Simulation summary

Calculations on C2Ge5Sn (space group R3m) with r2SCAN (remark: without LO-TO splitting) yield a highest phonon wavenumber at q = 0 (without LO–TO splitting) of 860 1/cm. With r2SCAN, we obtain for Cd3SnTe4 (space group R-3m) (remark: without LO-TO splitting) a highest phonon wavenumber at q = 0 (without LO–TO splitting) of 142 1/cm. With PBEsol, we obtain for MnTaV2 (space group Immm) (remark: without LO-TO splitting) a highest phonon wavenumber at q = 0 (without LO–TO splitting) of 295 1/cm. With PBEsol, we obtain for Y2HfN (space group Immm) (on the lattice of Sc2HfN) (remark: without LO-TO splitting) a highest phonon wavenumber at q = 0 (without LO–TO splitting) of 567 1/cm. With MACE-MPA-0 (machine-learned potential), we obtain for Hf2AsP (space group R3m) (remark: without LO-TO splitting) a highest phonon wavenumber at q = 0 (without LO–TO splitting) of 299 1/cm. With rVV10, we obtain for TaWSe3Te (space group P3m1) (+4.5% shear strain between [0001] and [1-100]) (remark: without LO-TO splitting) a highest phonon wavenumber at q = 0 (without LO–TO splitting) of 273 1/cm. With r2SCAN, we obtain for AuCd-type MoPt (+0.5% [001] uniaxial strain) (remark: without LO-TO splitting) a highest phonon wavenumber at q = 0 (without LO–TO splitting) of 220 1/cm. With PET-OMat-S+D3(BJ) (machine-learned potential), we obtain for As2STe2 (space group R-3m) (remark: without LO-TO splitting) a highest phonon wavenumber at q = 0 (without LO–TO splitting) of 249 1/cm. Calculations on Cd4Se5Sn (space group I4/mmm) (-1% [110] uniaxial strain) with PET-MAD-S 1.6 (machine-learned potential) (remark: without LO-TO splitting) yield a highest phonon wavenumber at q = 0 (without LO–TO splitting) of 163 1/cm. With optB88-vdW, we obtain for H2I4LiRb (space group I222) (remark: without LO-TO splitting) a highest phonon wavenumber at q = 0 (without LO–TO splitting) of 728 1/cm. Calculations on NbO4Sb (space group Cmc2_1) ((001) biaxial strain, ε_∥ = +1.6%, ε_⊥ = 0) with PBEsol (remark: without LO-TO splitting) yield a highest phonon wavenumber at q = 0 (without LO–TO splitting) of 856 1/cm. With PBEsol, we obtain for MgTlBiCl6 (space group P312) (+2.4% biaxial strain in the (11-20) plane, other dimensions held) (remark: without LO-TO splitting) a highest phonon wavenumber at q = 0 (without LO–TO splitting) of 261 1/cm. Calculations on Sc4TiVNi6 (space group C2/m) (on the lattice of Sc4TiVPd6) with PET-OMat-S (machine-learned potential) (remark: without LO-TO splitting) yield a highest phonon wavenumber at q = 0 (without LO–TO splitting) of 232 1/cm. With PBEsol, we obtain for Rb2ThAu2Te4 (space group C2/m) (remark: without LO-TO splitting) a highest phonon wavenumber at q = 0 (without LO–TO splitting) of 154 1/cm. Calculations on LuCuO2 (space group R-3m) (+1% biaxial strain in the (10-10) plane) with r2SCAN (remark: without LO-TO splitting) yield a highest phonon wavenumber at q = 0 (without LO–TO splitting) of 674 1/cm. With PBEsol, we obtain for Au4HfMn (space group P4/mmm) (under 16 GPa) (remark: without LO-TO splitting) a highest phonon wavenumber at q = 0 (without LO–TO splitting) of 225 1/cm. Calculations on AlAs4Ga2In (space group Pmm2) (biaxial ε_∥ = -1.6%, (001) plane) with PET-OMAD-S (machine-learned potential) (remark: without LO-TO splitting) yield a highest phonon wavenumber at q = 0 (without LO–TO splitting) of 369 1/cm. With PBEsol, we obtain for F6HgSn (space group R-3) (remark: without LO-TO splitting) a highest phonon wavenumber at q = 0 (without LO–TO splitting) of 567 1/cm. With PBEsol, we obtain for AlAs2Ga (space group P2_1/m) (remark: without LO-TO splitting) a highest phonon wavenumber at q = 0 (without LO–TO splitting) of 355 1/cm. In experiments on unstrained Cu2ZnSnSe4 (I-4), the highest zone-centre phonon is 236 cm⁻¹ (powder, Raman). With PBEsol, we obtain for kesterite CZTSe (biaxial ε_∥ = +1%, (100) plane) (remark: without LO-TO splitting) a highest phonon wavenumber at q = 0 (without LO–TO splitting) of 220 1/cm. With PBEsol, we obtain for As2Ga5Sb3 (space group Imm2) (lattice fixed to that of Al5As2Sb3) (remark: without LO-TO splitting) a highest phonon wavenumber at q = 0 (without LO–TO splitting) of 246 1/cm. With r2SCAN, we obtain for Al6Sn5 (space group R-3c) (remark: without LO-TO splitting) a highest phonon wavenumber at q = 0 (without LO–TO splitting) of 305 1/cm. Calculations on NaLi2MoF6 (space group R-3) (+3% uniaxial strain along [0001], other dimensions held) with PBEsol (remark: without LO-TO splitting) yield a highest phonon wavenumber at q = 0 (without LO–TO splitting) of 514 1/cm. With GFN1-xTB (tight binding), we obtain for GeSiSn2 (space group C2) (remark: without LO-TO splitting) a highest phonon wavenumber at q = 0 (without LO–TO splitting) of 456 1/cm.